Computed values

compound & space group & method & atomic volume [Å^3/atom] & lab value \\
\hline
A7 antimony & - & r2SCAN meta-GGA & 31.6 & volume = 30.20 Å³/atom (diffraction) \\
LaGdN2 & R-3m & r2SCAN+rVV10 & 16.8 & - \\
Cu$_{5}$Pd$_{4}$Si & P$\bar{1}$ & r2SCAN meta-GGA & 12.9 & - \\
W$_{2}$AuTmO$_{8}$ & P2/c & r2SCAN meta-GGA & 12.8 & - \\
CuZnZrTe3 & C2/m & r2SCAN meta-GGA & 26.5 & - \\
Li$_{2}$CaSiO$_{4}$ (lithium calcium silicate) & I$\bar{4}$2m & r2SCAN meta-GGA & 10.2 & volume = 10.33 Å³/atom (diffraction) \\
Ca$_{2}$H$_{3}$Br & P$\bar{3}$m1 & r2SCAN meta-GGA & 15.0 & - \\
Sc3BO6 & Pnma & r2SCAN meta-GGA & 10.8 & - \\